DFT results

At the B3LYP level, double perovskite WNiBa2O6 shows a unit-cell parameter a of 8.162 Å. In the lab, WNiBa2O6 (Fm-3m) shows a = 8.067 Å (powder XRD).

At the r²SCAN-L level, tetragonal Hf3Ge2 (P4/mbm) shows a ΔH_f of -0.7 eV atom⁻¹.

According to revPBE+D3, pyrite-type NiSe2 (Pa-3) (remark: D3 may have made this false) has a magnetic moment per atom of 0.0 μB/atom.

At the r²SCANh level, Tl6SeI4 (P4/mnc) (on the r2SCAN+rVV10 structure) shows a calculated smallest direct band-gap energy E_g,dir of 2.13 eV. Measurements on it find a band gap of 1.86 eV (tetragonal, direct).

At the r²SCAN+D3 level, orthorhombic CsGeB3O7 (Pna2_1) shows a ΔH_f of -2.4 eV atom⁻¹.

At the B3LYP level, rocksalt TaC shows a shear modulus (isotropic average) of 222 GPa, a polycrystalline Young's modulus E of 543 GPa, an effective isotropic Poisson ratio of 0.225, a second-order elastic constant C11 of 688 GPa, a second-order elastic constant C12 of 149 GPa and a second-order elastic constant C13 of 149 GPa. In the lab, it shows a shear modulus of 220 GPa (B1, 300 K), a Young's modulus of 538 GPa (polycrystal, 298 K, C/Ta 0.994, adjusted to zero porosity), a Poisson's ratio of 0.24 (experiment of Brown et al. 1966), a C11 of 550 GPa (B1, single crystal, neutron data) and a C12 of 150 GPa (B1, single crystal, neutron data).

According to HSE06+D3, zinc-blende CdSe (F-43m) has a second-order elastic constant C33 of 68.1 GPa, a second-order elastic constant C44 of 22.8 GPa and a second-order elastic constant C66 of 22.8 GPa.

According to r²SCAN, tongbaite (Cr3C2) has a bulk modulus of 233 GPa. Experimentally, Cr3C2 (Pnma) has a bulk modulus of 319 GPa (polycrystal, ultrasonic interferometry).

According to HSE06+D3, cubic Al20Ti2La (Fd-3m) has a unit-cell parameter a of 14.435 Å. Experiment gives it a = 14.771 Å (298 K, diffraction).

According to rev-vdW-DF2, Cs2W3O9(TeO3) (P63) has a second-order elastic constant C33 of 52.2 GPa, a second-order elastic constant C44 of 21.7 GPa and a second-order elastic constant C66 of 49.2 GPa.

According to GGA-PBE, iridarsenite (IrAs2) (P2_1/c) has a volume per atom of 18 Å3/atom. Experiment gives it a volume of 17.34 Å³/atom (diffraction).

According to PBE0, rock-salt VO (Fm-3m) has a volume per atom of 10 Å3/atom. Experiment gives it a volume of 8.57 Å³/atom (diffraction).

At the HSE level, cubic diamond (C) shows a calculated smallest direct band-gap energy E_g,dir of 7.04 eV. Experiment gives it a smallest direct gap of 7.4 eV (diamond, single crystal, 300 K, type IIa, optical).

According to MS2, fcc Ca (Fm-3m) has a second-order elastic constant C33 of 23.7 GPa, a second-order elastic constant C44 of 19.0 GPa and a second-order elastic constant C66 of 19.0 GPa. In experiments on Ca (Fm-3m), the C44 is 16.3 GPa (inelastic neutron scattering).

According to PBE+D3, K2CrO4 (Pnma) has a unit-cell parameter a of 7.657 Å, a unit cell dimension b of 5.905 Å and a lattice constant c of 10.400 Å. As measured, it has a = 7.663, b = 5.922, c = 10.388 Å (diffraction, on the paper's own axes).

At the LDA level, orthorhombic CoB (Pnma) shows a m_spin(Co) of 0.00 Bohr magnetons.